Calculated properties

| compound | space group | functional | theoretical VBM–CBM gap [eV] | measured |
|---|---|---|---|---|
| Mn3Co4Ge6 | Cmm2, orthorhombic | r2SCAN meta-GGA | 0.00 | - |
| Li2CuCoO4 | Imma, orthorhombic | r2SCAN meta-GGA | 0.63 | - |
| LaSe2 | P21/c, monoclinic | an optimally tuned hybrid with spin-orbit coupling | 0.91 | LaSe2 (P21/c): band gap = 1.06 eV (film, optical transmission) |
| Ca4Nb2O9 | P-3c1, trigonal | G0W0 with spin-orbit coupling | 6.27 | - |
| Lu2Hf2O7 | C2/m | DD-RSH-CAM with spin-orbit coupling | 7.42 | - |
| cubic La2O3 | Ia-3, cubic | HSE06 hybrid DFT | 4.95 | La2O3 (C-form, Ia-3): optical gap = 5.6 eV (film, onset of strong absorption, UV absorption edge) |
| TlNbO4 | P2/c | HSE06 hybrid DFT | 3.56 | - |
| SrCdB2O5 | C2/c, monoclinic | r²SCANh | 4.91 | - |
| orthorhombic MgGeN2 | Pna21 | HSE06 hybrid DFT | 4.18 | MgGeN2 (Pna21): band gap = 4.28 eV (film, optical transmittance) |
| MgHgTe2 | I-42d | DD-RSH-CAM with spin-orbit coupling | 1.73 | - |
| Sr3Ga4O9 | Cmm2 | r²SCAN0 | 5.39 | - |
| Sc2C | P-3m1 | DFT (PBEsol) | 0.00 | - |
| BaMn2CmO6 | P4/mmm | r²SCAN+U | 0.00 | - |
| YScSi | I4/mmm | r2SCAN meta-GGA | 0.00 | - |
| Ca4SiN4 | P21/c | HSE06 hybrid DFT | 2.46 | - |
| Sr2N | R-3m | r2SCAN meta-GGA | 0.00 | - |
| Ga2Ge4O11 | P-1, triclinic | DD-RSH-CAM with spin-orbit coupling | 6.36 | - |
| MnGe2Se4 | Pnma, orthorhombic | HSE06 hybrid DFT | 1.47 | - |
| VS2I2 | P-1, triclinic | HSE06 hybrid DFT | 2.10 | - |
| RbSeO2F | Pnma | PBE0 | 5.99 | - |
| KTaOBr4 | C2, monoclinic | r2SCAN meta-GGA | 2.54 | - |
| ScSbS3 | Pnma, orthorhombic | DD-RSH-CAM with spin-orbit coupling | 2.25 | - |
| La2MgO4 | Cmce, orthorhombic | HSE06 hybrid DFT | 4.85 | - |
| AgCd2F5 | Cmcm | r²SCAN0 | 4.38 | - |